{"compound": "lanthanum silver nickel oxide (La4AgNiO8)", "space_group": "Cmmm", "method": "r²SCAN", "magnetic moment per atom [μB/atom]": 0.07}
{"compound": "cesium barium nickel oxide (CsBaNiO3)", "space_group": "Cmce", "method": "PBE+U", "magnetic moment per atom [μB/atom]": 0.00}
{"compound": "MnSe (manganese monoselenide)", "space_group": "R-3m", "system": "+1% biaxial strain in the (11-20) plane", "method": "HSEsol", "magnetic moment per atom [μB/atom]": 0.00}
{"compound": "NiCuAl intermetallic", "space_group": "F-43m", "system": "on the lattice of PtCuAl", "method": "RPBE", "magnetic moment per atom [μB/atom]": 0.00}
{"compound": "MnCo3 intermetallic", "space_group": "Pm-3m", "system": "on the lattice of MnZn3", "method": "PBEsol", "magnetic moment per atom [μB/atom]": 2.11, "experimental value": "unstrained Co0.75Mn0.25 (alloy, Fm-3m): saturation moment per atom 0.5 μB (magnetisation)"}
{"compound": "TaCrC2", "space_group": "R-3m", "system": "on the lattice of TaWC2", "method": "PBE", "magnetic moment per atom [μB/atom]": 0.47}
{"compound": "CoNiO4", "system": "sheet, -2% uniaxial strain along a shortest lattice vector", "method": "PBE", "magnetic moment per atom [μB/atom]": 0.17}
{"compound": "MoReTe4", "space_group": "P-6m2", "method": "rev-vdW-DF2", "magnetic moment per atom [μB/atom]": 0.06}